First-principles data

LiNaAlGaS4 (#82)
functional: GW (G₀W₀@r2SCAN)
calculated band gap: 5.19 eV

BeS (P-3m1), -1% biaxial strain in the (0001) plane
functional: PBEsol+D3(BJ)
calculated band gap: 3.26 eV
experimental value: unstrained BeS (F-43m): band gap = 5.5 eV

AgCuZnSiTe3Se (#1)
functional: LDA
calculated band gap: 0.46 eV

Cd2Si2P3Sb (#5)
functional: PBEsol
calculated band gap: 0.76 eV

Si2Se3 (#166), at the lattice parameters of Ge2Se3
functional: vdW-DF-cx
calculated band gap: 0.00 eV

TiTa4Mo (#12), uniaxial strain ε = -0.75% along [100]
functional: HSE06
calculated band gap: 0.00 eV

CaN2Cl2 (#12)
functional: evGW@r2SCAN
calculated band gap: 11.09 eV

Mg5TeSe4 (#71)
functional: HSEsol
calculated band gap: 1.63 eV

Cu2AlBS4 (#82), +0.8% (001) biaxial strain
functional: SCAN
calculated band gap: 2.12 eV

half-Heusler HfIrSb
functional: r2SCAN
calculated band gap: 1.35 eV

Na2SrO2 (#164)
functional: r2SCAN
calculated band gap: 3.43 eV

rock-salt calcium telluride (#225)
functional: MN15-L
calculated band gap: 1.89 eV
experimental value: optical gap = 4.1 eV